First-principles data

PBEsol run on Li2IrReO6 [R3], +1% biaxial strain in the (0001) plane finished: lattice constant a = 5.113 Å, lattice constant c = 13.17 Å, density = 8.160 g/cm³, mean distance to the nearest neighbour = 1.925 Å, shortest distance from Li to its first shell of neighbours = 1.947 Å, longest distance from Li to its first shell of neighbours = 1.956 Å
PBE run on tetragonal Na2KPS4 [#121] finished: elastic constant C13 = 15.66 GPa, elastic constant C33 = 25.54 GPa, elastic constant C44 = 10.72 GPa, Poisson's ratio (Hill average) = 0.317, longitudinal speed of sound in a polycrystal = 4.231 km/s, transverse speed of sound in a polycrystal = 2.192 km/s
PBE run on α-GaF3 finished: volume = 12 Å³/atom; vs experiment: volume 11.77 Å³/atom (293 K, diffraction)
PBEsol run on tetragonal SnZrBa2Se6 [#123] finished: density of states within about 0.2 eV of the Fermi level = 0.400 states/eV per atom
PBEsol run on tetragonal Ga2RhRu [#123] finished: energy of formation = -0.6 eV/atom
MACE-MPA-0 (machine-learned potential) run on orthorhombic Ni12PtFeMn2 [#47], +2% biaxial strain in the (010) plane finished: volume = 12 Å³/atom
PBEsol run on monoclinic Nb3Hf2C2N3 [#12] finished: lattice constant a = 10.51 Å, lattice constant b = 3.149 Å, lattice constant c = 7.712 Å, density = 10.47 g/cm³, mean distance to the nearest neighbour = 2.181 Å, β of the conventional cell = 119.3 °
PBEsol run on Pd5AlI2, sheet, +1.5% uniaxial strain in its plane, at right angles to a shortest lattice vector, other dimensions held finished: mean distance to the nearest neighbour = 2.666 Å, height between the outermost atoms = 7.089 Å, shortest distance from Pd to its first shell of neighbours = 2.651 Å, longest distance from Pd to its first shell of neighbours = 2.864 Å
PBE run on CdZnSSe [P3m1] finished: calculated smallest direct gap = 0.670 eV; vs experiment: Cd0.5Zn0.5S0.5Se0.5 (wurtzite, P63mc): band gap 2.45 eV (film, 300 K, optical transmission)
PBE run on rhombohedral CoMnNb2Sb2 [#160], -1.5% uniaxial strain along [11-20] finished: energy relative to the unstrained cell = 2.379 meV/atom, uniaxial stress, positive in tension = -2.814 GPa
LDA run on hexagonal B2NP [#187] finished: lowest optical phonon at the zone centre (negative if imaginary) = -239.1 cm⁻¹
PBE run on InN, +1.5% biaxial strain in the (0001) plane, other dimensions held finished: energy relative to the unstrained cell = 5.816 meV/atom, mean in-plane stress, positive in tension = 4.164 GPa